Simulation summary

According to TASK, Al$_{7}$P$_{2}$As$_{3}$Bi$_{2}$ (space group R3m) has a calculated minimum direct energy gap of 1.105 eV.
At the LAK level, Cs2KTl3I6 (space group Cm) (remark: doubtful: it includes the strain energy of another functional's geometry) shows a heat of formation of -1.4 eV per atom.
At the HSE06 level, ScZrRuPt (space group F-43m) (remark: without LO-TO splitting) shows a top zone-centre optical mode of 249 1/cm.
According to HISS+SOC, Rb$_{2}$InSbI$_{6}$ (space group R3) (at 1 GPa) has a volume per atom of 44 Å3/atom.
According to r²SCAN+rVV10, LaRuIrB$_{2}$ (space group I$\bar{4}$m2) (on the lattice of LaRuCoB2) has a calculated bandgap energy of 0.0 eV.
At the r²SCAN level, PbSnSSe (space group R3m) (+2.4% biaxial strain in the (0001) plane) shows an out-of-plane strain normal to (0001) of -2.458 %.
At the LDA level, Ti$_{2}$VSi$_{2}$Ge (space group Cmmm) shows a density of states within about 0.2 eV of the Fermi energy of 0.643 states/eV per atom.
According to PBEsol, Nb$_{3}$TiCN$_{2}$ (space group Imm2) (remark: without LO-TO splitting) has a top zone-centre optical mode of 658 1/cm.
At the PET-OMat-S (machine-learned potential) level, ScAuAg$_{2}$ (space group I4/mmm) shows an elastic tensor component C$_{44}$ of 51.76 GPa, a Poisson's ratio (Hill) of 0.342, a speed of sound (longitudinal, polycrystalline) of 3.629 km s⁻¹, a polycrystalline transverse sound velocity of 1.777 km s⁻¹ and an elastic Debye temperature θ$_{D}$ of 225.3 K.
At the PBEsol level, NaLa$_{2}$AgTe$_{4}$ (space group P2/m) shows an elastic Debye temperature θ$_{D}$ of 162.7 K.
At the TPSS level, MgPt$_{2}$Al (space group I4/mmm) shows a heat of formation of -0.9 eV per atom.
According to SCAN+rVV10, Mg$_{2}$B (space group P$\bar{3}$m1) has a density of states within about 0.2 eV of the Fermi energy of 0.292 states/eV per atom.
At the PBEsol level, Al$_{5}$AsSb$_{4}$ (space group R3m) shows a hole effective mass (harmonic mean over directions) of 0.185 m_0, a shear modulus (VRH average) of 30.24 GPa, a polycrystalline Young's modulus (Hill) of 76.92 GPa, an elastic tensor component C$_{11}$ of 101.2 GPa and an elastic tensor component C$_{12}$ of 35.54 GPa.
At the PBEsol level, ScLaCuGa (space group F$\bar{4}$3m) shows an elastic tensor component C$_{44}$ of 19.06 GPa, a direction-averaged ω$_{p}$ of 1.921 eV, a (ρλ)_avg over directions of 24.62 10⁻¹⁶ Ω m², a Poisson's ratio (Hill) of 0.379, a speed of sound (longitudinal, polycrystalline) of 3.935 km s⁻¹ and a polycrystalline transverse sound velocity of 1.739 km s⁻¹.
According to PET-OMat-S (machine-learned potential), Mg$_{2}$Os$_{2}$P (space group P4/mbm) has a shear modulus (VRH average) of 49.82 GPa, a polycrystalline Young's modulus (Hill) of 134.0 GPa, an elastic tensor component C$_{11}$ of 267.6 GPa, an elastic tensor component C$_{12}$ of 219.2 GPa, an elastic tensor component C$_{13}$ of 52.52 GPa and an elastic tensor component C$_{33}$ of 198.4 GPa.
At the PBEsol level, layered LiCoO2 (space group R-3m) (remark: doubtful: two programs disagree under PBEsol) shows a calculated bandgap energy of 1.0 eV.
At the r²SCAN+D3(BJ)-ATM level, LaRu$_{2}$GeP (space group I4mm) shows a volume per atom of 18 Å3/atom.
According to rMS-RPBEl, WC-type zirconium monotelluride has a volume per atom of 24 Å3/atom. Measurements on ZrTe (P-6m2) find a volume of 23.68 Å³/atom (diffraction).
At the B1WC level, Ga2AlBSb4 (space group P-42m) shows a volume per atom of 25 Å3/atom.
At the PET-OMat-S (machine-learned potential) level, Cu2CdSiS2Te2 (space group C2) (+2% uniaxial strain along [001]) shows a volume per atom of 24 Å3/atom.
At the PBEsol level, KAl$_{2}$NbO$_{6}$ (space group R3) shows a volume per atom of 11 Å3/atom.
At the r²SCAN-L level, PdSnTe (space group F$\bar{4}$3m) shows a density of states within about 0.2 eV of the Fermi energy of 0.233 states/eV per atom and an average Fermi velocity of 3.840 10⁵ m/s.
At the r²SCAN level, Ti3Mo3IrAl (space group R3) shows a basal-plane ρ$_{e}$-ph at 300 K of 94.65 uOhm cm, a c-axis electron-phonon resistivity at 300 K of 83.65 uOhm cm, a λ$_{ep}$ of 0.512 and an electronic mean free path ℓ at 300 K of 2.461 nm.
According to TM, barium cuprate (BaCuO$_{2}$) (space group Cmmm) has a density of states within about 0.4 eV of the Fermi energy of 0.233 states/eV per atom.
At the HISS level, nickel monoboride (NiB) (space group Cmcm) (-3% uniaxial strain along [010]) shows a volume per atom of 8 Å3/atom. As measured, unstrained NiB (Cmcm) has a volume of 8.02 Å³/atom (diffraction).
According to r²SCAN, SrInFeF$_{6}$ (space group P3m1) (remark: without LO-TO splitting) has a top zone-centre optical mode of 501 1/cm.
At the HSE06 level, Ta3TiW2C3 (space group P3m1) shows a density of states within about 0.2 eV of the Fermi energy of 0.354 states/eV per atom.
At the r²SCAN level, ScYSe$_{3}$ (space group P2$_{1}$/m) (on the lattice of ScBiSe3) shows a calculated bandgap energy of 1.4 eV.
At the WC level, TiHfNbIr (space group F$\bar{4}$3m) shows a density of states within about 0.2 eV of the Fermi energy of 1.115 states/eV per atom and an average Fermi velocity of 3.708 10⁵ m/s.
At the PBEsol level, beta-CuCNS (space group P6$_{3}$mc) shows a mean clamped-ion dielectric constant of 4.985, a zero-frequency electronic refractive index (directional average) of 2.233 and a refractive index difference n$_{e}$ − n$_{o}$ of 0.591.
At the HSE06 level, ZrSnSSe3 (space group P3m1) (at 1.5 GPa) shows a calculated minimum direct energy gap of 1.617 eV.
According to LDA, CuAuIn$_{4}$ (space group P4/mmm) has a density of states within about 0.2 eV of the Fermi energy of 0.346 states/eV per atom.